MgLaPd2Al in I-4m2 | HSE06 hybrid DFT | volume 20.7 A^3/atom
L-Mg<sub>2</sub>NF | LAK | volume 10.9 A^3/atom; vs experiment: volume 11.00 Å³/atom (diffraction)
VMnIn<sub>2</sub> in F-43m | r2SCAN+SOC | density of states within about 0.2 eV of the Fermi energy 0.945 states/eV per atom | maximum atom-resolved spin moment 4.056 μ_B | maximum absolute site-resolved orbital moment m<sub>orb</sub> 0.044 μ_B
TiRu2RhAl2 in Cmmm, +1.2% uniaxial strain along [010] | MACE-MPA-0 (machine-learned potential) | lowest optical-branch frequency at the BZ center (negative for an imaginary mode) 133.8 cm-1